{"compound": "GaAlB2AsP3", "space_group": "Pm, no. 6", "method": "HSE06", "calculated bandgap [eV]": 1.20}
{"compound": "HfS2", "space_group": "R-3m", "system": "+0.5% uniaxial strain along [0001]", "method": "HSE06+D3", "calculated bandgap [eV]": 1.86, "measured": "unstrained HfS2 (1T octahedral layered, P-3m1): band gap = 1.96 eV"}
{"compound": "B1 cadmium sulphide", "system": "+1% (110) biaxial strain, out-of-plane dimension fixed", "method": "PBEsol", "remark": "doubtful: the gap is so narrow that the bands may be crossed or inverted", "calculated bandgap [eV]": 0.08, "measured": "unstrained CdS (P63mc): band gap = 2.45 eV (298 K)"}
{"compound": "Li2LaScTe4", "space_group": "P2/m, no. 10", "method": "HSE06", "calculated bandgap [eV]": 1.52}
{"compound": "Ca2LaN2", "space_group": "C2/m", "method": "HSE06", "calculated bandgap [eV]": 0.00}
{"compound": "Li2AuSi", "space_group": "F-43m, no. 216", "system": "lattice fixed to that of Li2AuGe", "method": "r2SCAN", "calculated bandgap [eV]": 0.00}
{"compound": "Cs2TeBr3Cl3", "space_group": "Cm", "method": "r2SCAN", "calculated bandgap [eV]": 2.42}
{"compound": "Sc3C2", "space_group": "P-3m1, no. 164", "system": "pressure: 10 GPa", "method": "r2SCAN", "calculated bandgap [eV]": 0.00}
{"compound": "In3AlNSb3", "space_group": "Cm, no. 8", "method": "HSE06", "calculated bandgap [eV]": 0.00}
{"compound": "PdSe2 (palladium diselenide)", "space_group": "Pbca, no. 61", "system": "uniaxial strain ∥ [100]: -2%", "method": "optB86b-vdW", "calculated bandgap [eV]": 0.00, "measured": "unstrained PdSe2 (layered pentagonal, Pbca): band gap = 0.5 eV (optical transmission and reflection)"}
{"compound": "RbScTe2", "space_group": "P6_3/mmc, no. 194", "system": "+1.6% equibiaxial strain in (0001)", "method": "MS2", "calculated bandgap [eV]": 1.35}
{"compound": "SrAuCuSi2", "space_group": "F222, no. 22", "method": "PBEsol", "calculated bandgap [eV]": 0.00}
{"compound": "Ca2Pd3Si", "space_group": "R-3m", "system": "-1% biaxial strain in the (11-20) plane", "method": "PBEsol", "calculated bandgap [eV]": 0.00}
{"compound": "CaAuPdGe2", "space_group": "I-4m2, no. 119", "method": "HSE06", "calculated bandgap [eV]": 0.00}
{"compound": "AlB2-type chromium diboride", "system": "[1-100]–[11-20] shear strain: +0.75%", "method": "HSE06", "calculated bandgap [eV]": 0.00, "measured": "unstrained CrB2 (P6/mmm): band gap = 0 eV (a metal, no gap)"}
{"compound": "AlB2N3", "space_group": "P3m1, no. 156", "system": "uniaxially strained by +1% along [11-20], zero transverse strain", "method": "M06-2X", "calculated bandgap [eV]": 7.27}
{"compound": "Mg3PBr3", "space_group": "Pm-3m, no. 221", "method": "HSE06", "calculated bandgap [eV]": 2.28}
{"compound": "Ba5SrZrO8", "space_group": "Immm", "method": "HSE06", "calculated bandgap [eV]": 4.04}
{"compound": "In2GaAl2P5", "space_group": "I-4m2, no. 119", "method": "evGW@r²SCAN", "calculated bandgap [eV]": 2.20}
{"compound": "wurtzite cadmium telluride", "space_group": "P6_3mc, no. 186", "method": "HSE06", "calculated bandgap [eV]": 1.54, "measured": "CdTe (P63mc): band gap = 1.47 eV (film, UV-Vis absorption)"}
{"compound": "CuInSi2O6", "space_group": "R32", "method": "HSE06", "remark": "doubtful", "calculated bandgap [eV]": 1.47}
{"compound": "InAuSb2", "space_group": "P3m1, no. 156", "method": "PBEsol", "calculated bandgap [eV]": 0.00}
{"compound": "NaO", "space_group": "P63/mmc", "system": "at 4.5 GPa", "method": "LC-ωPBE", "calculated bandgap [eV]": 10.06}
{"compound": "famatinite Cu3SbS4", "space_group": "I-42m, no. 121", "system": "uniaxial strain ∥ [100]: -2%", "method": "HSE06", "remark": "doubtful", "calculated bandgap [eV]": 0.78, "measured": "unstrained Cu3SbS4 (famatinite, I-42m): band gap = 0.74 eV (298 K)"}